Simulation summary

[rev-vdW-DF2] SNF3 (space group Pnma, #62), at 2 GPa (remark: doubtful: two programs disagree under rev-vdW-DF2): average volume per atom = 13.5 Å3/atom
[r2SCAN] MnNi14Sn (space group P4/mmm, #123): average volume per atom = 11.2 Å3/atom
[HSE06] U3Si (space group I4/mcm, #140), biaxially strained by +2.4% in the (100) plane: average volume per atom = 19.2 Å3/atom; vs lab value: unstrained U3Si (I4/mcm): volume 19.77 Å³/atom (diffraction)
[r2SCAN] TaW4ZrN6 (space group P-6m2, #187): average volume per atom = 10.7 Å3/atom
[rVV10] C52H32N6 (space group P-1, #2), at 1 GPa: average volume per atom = 9.5 Å3/atom; vs lab value: C52H32N6 (P-1) at ambient pressure: volume 10.63 Å³/atom (295 K, diffraction)
[r²SCAN-L] ScSi2 (space group P6/mmm, #191): average volume per atom = 16.8 Å3/atom; vs lab value: volume 15.02 Å³/atom (diffraction)
[SCAN+rVV10] AuAg (space group P21/m): average volume per atom = 16.9 Å3/atom
[LDA] HSbSe2 (space group C2/m): average volume per atom = 21.4 Å3/atom
[PBEsol] Co2NiAl3 (space group P3m1): average volume per atom = 12.8 Å3/atom
[PET-OMat-S (machine-learned potential)] Au2CuAlTe4 (space group Aem2, #39), at 1.5 GPa: average volume per atom = 28.5 Å3/atom
[r2SCAN] In6O (space group R-3m, #166): average volume per atom = 30.6 Å3/atom
[HSE06] Pb3S2Te (space group C2/m), C2/m order: average volume per atom = 29.1 Å3/atom
[rev-vdW-DF2] Y2H2FBr3 (space group P3m1, #156): average volume per atom = 19.2 Å3/atom
[rev-vdW-DF2] GeSn2Zn3O6 (space group P4mm, #99): average volume per atom = 15.2 Å3/atom
[MACE-MPA-0 (machine-learned potential)] FeCo3Al2 (space group P4/mmm): average volume per atom = 11.7 Å3/atom
[PBEsol] Ru4Ni (space group Immm, #71): average volume per atom = 12.8 Å3/atom